{"compound": "ordered Sn0.6Si0.4", "space_group": "R3m", "system": "-0.8% uniaxial strain along [11-20]", "method": "PBEsol", "calculated band gap [eV]": 0.00}
{"compound": "La2Ni3MnPb4", "space_group": "P-4m2", "method": "r2SCAN", "remark": "not the ground state", "atomic volume [A^3/atom]": 22.5}
{"compound": "Pb5SO8", "space_group": "P21/c", "system": "-2% biaxial strain in the (001) plane", "method": "PBEsol", "strain energy per atom [meV/atom]": 2.797, "average in-plane normal stress (+ tensile, − compressive) [GPa]": -1.339}
{"compound": "CsSrCO3F", "space_group": "P-6m2", "system": "-1% biaxial strain in the (11-20) plane", "method": "TASK", "remark": "doubtful", "harmonic mean of the directional hole effective masses [m₀]": 2.415}
{"compound": "NbMoSi3C5", "space_group": "R3m", "method": "r2SCAN", "N(E) within ~0.2 eV of EF [states/eV per atom]": 0.383}
{"compound": "CoIrZr2", "space_group": "R-3m", "method": "PBEsol+SOC", "N(E) within ~0.4 eV of EF [states/eV per atom]": 0.761, "highest spin magnetic moment among all atomic sites [Bohr magnetons]": 1.120, "largest absolute orbital contribution to an atom's magnetic moment [Bohr magnetons]": 0.061}
{"compound": "Ag3CoNi12", "space_group": "P4/mmm", "method": "PET-OMat-S (machine-learned potential)", "formation energy from the elements [eV atom⁻¹]": 0.17}
{"compound": "BaO4PbSn", "space_group": "Cmc21", "method": "PBEsol", "calculated band gap [eV]": 2.69}
{"compound": "CrFe5Al4", "space_group": "P4/mmm", "method": "MN15-L", "remark": "doubtful", "magnetization M [μB per atom]": 0.77}
{"compound": "Pd6ScTi", "space_group": "P4/mmm", "system": "+2% biaxial strain in the (001) plane", "method": "PBEsol", "strain energy per atom [meV/atom]": 6.839, "average in-plane normal stress (+ tensile, − compressive) [GPa]": 3.997}
{"compound": "AgCu2Ir3", "space_group": "P3m1", "system": "+1% biaxial strain in the (10-10) plane", "method": "r2SCAN", "N(E) within ~0.2 eV of EF [states/eV per atom]": 0.798, "strain energy per atom [meV/atom]": 3.234, "average in-plane normal stress (+ tensile, − compressive) [GPa]": 4.153}
{"compound": "O7Sc2Ti2", "space_group": "Fd-3m", "method": "CHGNet 0.3.0 (machine-learned potential)", "longitudinal sound velocity vl (polycrystalline) [km/s]": 8.082, "polycrystalline transverse sound velocity [km/s]": 4.051, "Debye temperature (elastic) [K]": 609.7}
{"compound": "CsCuF6", "space_group": "R-3", "method": "HSE06", "length of lattice vector a [Å]": 7.894, "length of lattice vector c [Å]": 7.972, "mass density [g cm⁻³]": 3.595, "average nearest-neighbor distance ⟨dNN⟩ [Å]": 1.932, "d_min(F–first shell) [Å]": 1.752, "distance from F to its farthest first-shell neighbor [Å]": 1.752}
{"compound": "Al4CN2S", "space_group": "I-42m", "method": "r2SCAN", "formation energy from the elements [eV atom⁻¹]": -1.08}
{"compound": "GeO7SnY2", "space_group": "Cm", "method": "HSE06", "formation energy from the elements [eV atom⁻¹]": -2.69}
{"compound": "Br2Cr2OS", "space_group": "Pmmn", "method": "PBEsol+DMFT", "calculated band gap [eV]": 1.11}
{"compound": "As4BeCdPb2", "space_group": "I-4", "system": "-1.2% uniaxial strain along [110]", "method": "PBEsol", "N(E) within ~0.2 eV of EF [states/eV per atom]": 0.086, "strain energy per atom [meV/atom]": 0.837, "applied uniaxial stress (σ > 0 for tension) [GPa]": -0.838}
{"compound": "MgErCu2", "space_group": "Fm-3m", "method": "r2SCAN", "remark": "not the ground state", "C12 [GPa]": 58.23, "C44 [GPa]": 29.51, "highest spin magnetic moment among all atomic sites [Bohr magnetons]": 2.933, "ν_VRH": 0.336, "longitudinal sound velocity vl (polycrystalline) [km/s]": 3.859, "polycrystalline transverse sound velocity [km/s]": 1.919}
{"compound": "AlLaO6ScY", "space_group": "R3", "system": "-1.5% uniaxial strain along [11-20]", "method": "PET-MAD-S 1.6+D3(BJ) (machine-learned potential)", "atomic volume [A^3/atom]": 12.3}
{"compound": "Ag9Cu", "space_group": "C2/m", "system": "+1% uniaxial strain along [001]", "method": "r2SCAN", "length of lattice vector a [Å]": 20.11, "cell parameter along the b axis [Å]": 2.869, "length of lattice vector c [Å]": 5.889, "mass density [g cm⁻³]": 10.22, "average nearest-neighbor distance ⟨dNN⟩ [Å]": 2.813, "d_min(Ag–first shell) [Å]": 2.763}
{"compound": "A-type O3Y2", "space_group": "P-3m1", "method": "HSE06+BSE", "refractive index n at 589 nm with electron-hole interaction": 2.164, "expt.": "O3Y2 (Ia-3): refractive index = 1.92 (at 589 nm)"}
{"compound": "Rh6Pt", "space_group": "C2/m", "method": "HSE06", "Debye temperature (elastic) [K]": 465.9}
{"compound": "Mg2Pb3S3Se2", "space_group": "Imm2", "system": "at 6 GPa", "method": "r2SCAN", "atomic volume [A^3/atom]": 22.4}
{"compound": "CoGeMn2", "space_group": "F-43m", "system": "at 8 GPa", "method": "LDA", "magnetization M [μB per atom]": 0.75, "expt.": "CoGeMn2 (F-43m) at ambient pressure: saturation moment per atom = 0.7475 μB (polycrystal, 5 K, SQUID)"}
{"compound": "Cd2S2Se3TeZn4", "space_group": "Cm", "method": "Stillinger-Weber (force field)", "atomic volume [A^3/atom]": 24.5}
{"compound": "Co2Fe3Mn2Pt", "space_group": "C2/m", "system": "+2.4% uniaxial strain along [001]", "method": "PBEsol", "N(E) within ~0.2 eV of EF [states/eV per atom]": 0.649, "electron spin polarization in an energy window around EF [%]": 23.90, "highest spin magnetic moment among all atomic sites [Bohr magnetons]": 2.982, "strain energy per atom [meV/atom]": 3.144, "applied uniaxial stress (σ > 0 for tension) [GPa]": 3.544}
{"compound": "BaO4Ru", "space_group": "I41/a", "method": "r2SCAN", "remark": "not the ground state", "mass density [g cm⁻³]": 5.019, "average nearest-neighbor distance ⟨dNN⟩ [Å]": 1.938, "length of lattice vector a [Å]": 5.575, "length of lattice vector c [Å]": 12.88, "avg. NN distance at the Ba site (8 neighbors) [Å]": 2.758}
{"compound": "CdMnSe2", "space_group": "R3m", "method": "PBEsol", "remark": "not the ground state", "magnetization M [μB per atom]": 1.25}
{"compound": "HfSnS4", "space_group": "P2/m", "system": "on the lattice of SnPtS4", "method": "HSE06", "remark": "doubtful", "calculated band gap [eV]": 0.49}
{"compound": "Cl6Cs2RhTl", "space_group": "Fm-3m", "method": "PET-OMAD-S+D3(BJ) (machine-learned potential)", "longitudinal sound velocity vl (polycrystalline) [km/s]": 3.069, "polycrystalline transverse sound velocity [km/s]": 1.628, "Debye temperature (elastic) [K]": 178.9}
{"compound": "AuBr3", "space_group": "P21/c", "system": "on the lattice of AuCl3", "method": "HSE06+D3(BJ)", "calculated band gap [eV]": 1.10}
{"compound": "ClInS", "space_group": "R3m", "method": "PET-MAD-S 1.6+D3(BJ) (machine-learned potential)", "modulus of rigidity (Hill average) [GPa]": 8.97, "polycrystalline Young's modulus (Hill) [GPa]": 24.03, "C11 [GPa]": 61.69, "C12 [GPa]": 22.18, "C13 [GPa]": 11.85, "C33 [GPa]": 29.29}